DFT results

At the PET-MAD-S 1.6 (machine-learned potential) level, intermetallic PdSn₂ [Pnnm] shows an isotropic shear modulus μ (Hill approximation) of 22.43 GPa, a Hill Young's modulus E_H of 61.48 GPa, a Poisson's ratio (Hill) of 0.370, a v_L (polycrystal) of 3.615 km/s, a shear sound speed (polycrystalline) of 1.641 km/s and a Debye temperature from elastic constants of 194.1 K. As measured, PdSn2 (tetragonal, I41/acd) has a Debye temperature of 172.2 K (calorimetric, low-temperature heat capacity). According to HSE, BaPbWO₆ (barium lead tungsten oxide) [P312] (remark: doubtful) has a hole effective mass m_h* harmonically averaged over directions of 4.906 m_0. At the r²SCAN level, BiInNa₂IBr₅ [P1] shows a hole effective mass m_h* harmonically averaged over directions of 0.823 m_0, an isotropic shear modulus μ (Hill approximation) of 5.16 GPa, a Hill Young's modulus E_H of 13.98 GPa, a Poisson's ratio (Hill) of 0.355 and a v_L (polycrystal) of 2.336 km/s. At the HSE level, intermetallic NbPd₄ [I4/m] shows an elastic stiffness coefficient c33 of 263.7 GPa, an elastic stiffness coefficient c44 of 104.4 GPa, a Poisson's ratio (Hill) of 0.346, a v_L (polycrystal) of 5.092 km/s, a shear sound speed (polycrystalline) of 2.470 km/s and a Debye temperature from elastic constants of 334.0 K. According to r²SCAN, ScF3 [Pm-3m] has a calculated smallest direct gap of 7.502 eV. According to r²SCAN, AlGa₄BN₆ [R3] (uniaxial strain ε = -1% along [0001]) has a cell parameter a of 5.325 Å, a cell length c of 14.81 Å, a ρ_calc of 5.489 g/cm3, a nearest-neighbor distance averaged over all atoms of 1.777 Å, a minimum distance from B to its nearest neighbors of 1.643 Å and a d_max from B to its first coordination shell of 1.646 Å. According to GGA-PBEsol, intermetallic Y₃PtZn₂ [P-3m1] has an elastic stiffness coefficient c33 of 143.8 GPa, an elastic stiffness coefficient c44 of 34.27 GPa, a Drude ħω_p (rms average over x, y and z) of 3.623 eV, an intraband plasma energy for polarisation parallel to the basal plane of 3.841 eV, a Drude plasma energy ħω_p along the c axis of 3.143 eV and a direction-averaged ρλ of 17.44 10⁻¹⁶ Ω m². According to HISS+SOC, Sc₂YN₃ (scandium yttrium nitride) [Cmcm] (cell parameters taken from Sc₂InN₃) has a calculated smallest direct gap of 1.434 eV. At the GGA-PBEsol level, BeCdZn₂Se₄ (beryllium cadmium zinc selenide) [Cm] shows a mean atomic volume of 22.2 Å³/atom. According to GGA-PBEsol, Au4Al3 [I4/mmm] (+3.6% shear strain between [110] and [001]) has a DOS near E_F (about ±0.2 eV) of 0.153 states/eV per atom, a total energy per atom referenced to zero strain of 3.164 meV atom⁻¹ and a shearing stress (τ) of 1.816 GPa. At the LDA level, MgCu2Se2 [P-3m1] (remark: without LO-TO splitting) shows a highest phonon wavenumber at q = 0 (without LO–TO splitting) of 246 1/cm. According to GGA-PBEsol, Ag₂CdSnSe₄ (silver cadmium tin selenide) [I-42m] (+4.5% (110) biaxial strain) has a lowest zone-center optical phonon frequency (negative if imaginary) of 32.28 1/cm. According to r²SCAN, Ti₂Nb₂CN [Pm] has a calculated bandgap energy of 0.00 eV. According to HSE, intermetallic BaPtAl₆ [P4/mmm] (remark: doubtful: it includes the strain energy of another functional's geometry) has an E_form of -0.56 eV atom⁻¹. According to HSE, intermetallic SrLa₂Hg₃ [P4/mmm] has an elastic stiffness coefficient c33 of 69.60 GPa, an elastic stiffness coefficient c44 of 23.34 GPa, a Poisson's ratio (Hill) of 0.287, a v_L (polycrystal) of 2.857 km/s, a shear sound speed (polycrystalline) of 1.562 km/s and a Debye temperature from elastic constants of 165.5 K. At the GGA-PBEsol level, SrCaBi₂F₁₀ (strontium calcium bismuth fluoride) [C2] shows an average high-frequency dielectric constant of 3.051 and an isotropically averaged refractive index n(λ → ∞) of 1.747.